| compound | space group | system | method | result | experimental value |
|---|---|---|---|---|---|
| iron mononitride (FeN) | I4/mmm, No. 139 | - | DFT (r2SCAN) | volume 8.9 Å³/atom | FeN (F-43m): volume 9.99 Å³/atom (diffraction) |
| BaAg2HfTeS2Se | P1, No. 1 | - | DFT (PBEsol) | density 6.213 g/cm³; mean distance to the nearest neighbour 2.594 Å; lattice constant a 6.477 Å; lattice constant b 6.524 Å; lattice constant c 6.561 Å; mean distance from the Hf site to its 4 nearest neighbours 2.518 Å | - |
| TaRh2 intermetallic | Immm, No. 71 | - | PBEsol+DMFT | largest lasting moment of a d shell in the paramagnet 0.079 μB; largest instantaneous moment of a d shell 1.251 μB; mass enhancement of the quasiparticles 1.125 | - |
| CdClI | C2/m | - | rev-vdW-DF2 | mean electron mass 0.27 m_e | - |
| C28H16N2 | C2/c, No. 15 | P = 3 GPa | RS-DDH | computed smallest direct gap 2.686 eV | - |
| ScNi2Pt2Au intermetallic | Imm2, No. 44 | +0.8% biaxial strain parallel to (001) | DFT (r2SCAN) | density of states within about 0.2 eV of the Fermi level 0.728 states/eV per atom; energy relative to the unstrained cell 1.550 meV/atom; mean in-plane stress, positive in tension 2.132 GPa | - |
| Fe3Al2 | Fdd2 | -0.8% biaxial strain in the (010) plane | PET-OMat-S (machine-learned potential) | energy relative to the unstrained cell 1.525 meV/atom; mean in-plane stress, positive in tension -2.389 GPa | - |
| Ta5W2 intermetallic | R-3m, No. 166 | - | r2SCAN+SOC | computed band gap 0.00 eV | - |
| palladium platinum nickel telluride (PdPtNiTe6) | P312, No. 149 | - | DFT (PBEsol) | energy of formation -0.34 eV/atom | - |
| CuRuTa2 | P4/mmm | - | PET-OMat-S (machine-learned potential) | lowest optical phonon at the zone centre (negative if imaginary) 39.28 cm⁻¹ | - |
| potassium sodium phosphide (K2NaP) | P63/mmc, No. 194 | - | DFT (PBEsol) | elastic constant C13 9.51 GPa; elastic constant C33 31.82 GPa; elastic constant C44 10.71 GPa; Poisson's ratio (Hill average) 0.240; longitudinal speed of sound in a polycrystal 4.350 km/s; transverse speed of sound in a polycrystal 2.543 km/s | - |
| rubidium cobalt hydride (Rb3CoH6) | Fm-3m, No. 225 | - | SevenNet-l3i5 (machine-learned potential) | longitudinal speed of sound in a polycrystal 3.860 km/s; transverse speed of sound in a polycrystal 2.063 km/s; elastic Debye temperature 270.0 K | - |
| cadmium zirconium nitride (CdZrN2) | I41/amd, No. 141 | - | DFT (PBEsol) | elastic constant C13 134.7 GPa; elastic constant C33 189.3 GPa; elastic constant C44 93.60 GPa; Poisson's ratio (Hill average) 0.300; longitudinal speed of sound in a polycrystal 6.250 km/s; transverse speed of sound in a polycrystal 3.340 km/s | - |
| K2PdF3Cl | Amm2, No. 38 | - | DFT (r2SCAN) | volume 19.7 Å³/atom | - |
| yttrium indium oxide (Y6In3O2) | I4/mmm, No. 139 | +0.8% biaxial strain parallel to (001) | HISS | volume 24.8 Å³/atom | - |
| Ba3RuS6 | R-3c | - | DFT (PBEsol) | volume 26.6 Å³/atom | - |